AlGa3Au2Ca2 (Cm)
functional: SevenNet-0 (machine-learned potential)
bulk modulus: 64 GPa

In3LiSb2Te2 (P-4m2)
functional: DFT (PBEsol)
bulk modulus: 33 GPa

Mn2TiP2 (I4/mmm)
functional: SevenNet-l3i5 (machine-learned potential)
remark: doubtful: it relaxed to a cell whose proportions differ from the given one's by over 8%
bulk modulus: 241 GPa

ScHf3P2 (P-4m2)
functional: PET-OMat-S (machine-learned potential)
bulk modulus: 134 GPa

SnV3C (Cmcm)
functional: PET-OMAD-S (machine-learned potential)
bulk modulus: 154 GPa

IrLiSe2 (P-3m1), at 4 GPa
functional: r2SCAN meta-GGA
bulk modulus: 88 GPa

rock-salt NbC
functional: r2SCAN meta-GGA
bulk modulus: 313 GPa
experiment: bulk modulus = 300 GPa (room-temperature experiment of Brown et al. 1966)

Na2RbP (Pmmn)
functional: DFT (PBEsol)
bulk modulus: 17 GPa

IrKSe2 (R-3m), on the lattice of KIrS2
functional: MACE-MPA-0 (machine-learned potential)
bulk modulus: 101 GPa

CdPb3Se4 (R-3m)
functional: r2SCAN+rVV10
bulk modulus: 59 GPa

MoMgN2 (P-6m2)
functional: PET-OMAD-S (machine-learned potential)
bulk modulus: 222 GPa

MoRuSi (Pnma)
functional: DFT (PBEsol)
bulk modulus: 268 GPa

Al2ScCNO (R-3m)
functional: MACE-MPA-0 (machine-learned potential)
bulk modulus: 184 GPa

Al2Ni3PdTa2 (P3m1)
functional: EAM (force field)
bulk modulus: 116 GPa

TlSrO6Cl (P312)
functional: r2SCAN meta-GGA
bulk modulus: 89 GPa

Ni3Pt2V3Mn2 (P4/mmm)
functional: r2SCAN meta-GGA
remark: doubtful
bulk modulus: 178 GPa

Ru12Al2Ge (I4/m)
functional: PET-OMat-S (machine-learned potential)
bulk modulus: 250 GPa

Li (I4/mmm)
functional: CHGNet 0.3.0 (machine-learned potential)
remark: doubtful
bulk modulus: 20 GPa
experiment: Li (Im-3m): bulk modulus = 11.6 GPa (isothermal)

Y3Cr5O12 (Ia-3d)
functional: SevenNet-0 (machine-learned potential)
bulk modulus: 134 GPa

CuPt12Ti3 (P4/mmm)
functional: DFT (PBEsol)
bulk modulus: 263 GPa

PbSnAlLiO6 (R3)
functional: MACE-MPA-0 (machine-learned potential)
bulk modulus: 104 GPa

ZnPb3Se2Te2 (Pmm2)
functional: r2SCAN meta-GGA
bulk modulus: 33 GPa

Mn5Au (Cmmm)
functional: r2SCAN meta-GGA
bulk modulus: 88 GPa

Mg2SrUO6 (R-3)
functional: DFT (PBEsol)
bulk modulus: 122 GPa